orthorhombic cobalt monophosphide | r2SCAN+rVV10 | spin moment of Co: 0.31 μB
tetragonal platinous sulfide, on the r2SCAN structure | RPA | cohesive energy: 4.59 eV per atom [experiment: cohesive energy 4.83 eV per atom]
mercury chromium selenide (No. 227) | r2SCAN | volume: 22.7 Å³/atom
Ni4B3 (Pnma) | PET-OMat (a learned potential that was trained on PBE), at its own relaxed structure and not DFT's | volume: 8.4 Å³/atom [experiment: volume 8.36 Å³/atom (diffraction)]
Bi2Ge3O9 (No. 176) | vdW-DF2 | formation energy: -1.61 eV/atom
lithium perchlorate (No. 62) | r2SCAN | formation energy: -0.65 eV/atom [experiment: formation enthalpy -381 kJ/mol (298.15 K)]
B2 GdRh | BLYP (remark: in its own antiferromagnetic order) | magnetic moment: 0.00 μB/atom [experiment: GdRh (phase not stated): saturation moment per atom 3.3 μB (4.2 K)]
Tl2Hg3S4 (C2/c) | r2SCAN | formation energy: -0.31 eV/atom
tetragonal BaTiO3 (P4mm) | RPBE | lattice constant a: 3.986 Å | lattice constant c: 4.447 Å [experiment: a = 4, c = 4.03 Å (tetragonal perovskite (E2_1))]
Ba4Ag3Ge20 (barium silver germanide) (No. 223) | LAK | formation energy: -0.20 eV/atom
NaCl-type hafnium(IV) carbide | LDA | lattice constant a: 4.573 Å [experiment: a = 4.643 Å (NaCl type)]
Ta3N5 (Cmcm) | BLYP (remark: the highest polar mode's) | TO phonon at Γ: 803 cm⁻¹
K2Ce(PO4)2 (No. 141) | HSE06 | theoretical band gap: 3.27 eV [experiment: K2Ce(PO4)2 (P21/c): band gap 2.46 eV (optical absorption)]
yttrium barium cuprate (No. 47) | r2SCAN+U (remark: without LO-TO splitting) | highest zone-center phonon: 584 cm-1
Rh-V-Sn compound Rh2VSn (No. 139) | vdW-DF2 | magnetic moment: 0.36 μB/atom
antifluorite dilithium telluride | PET-OMATPES (a learned potential that was trained on r2SCAN), at its own relaxed structure and not DFT's | formation energy: -1.22 eV/atom [experiment: formation enthalpy -355.64 kJ/mol (298.15 K)]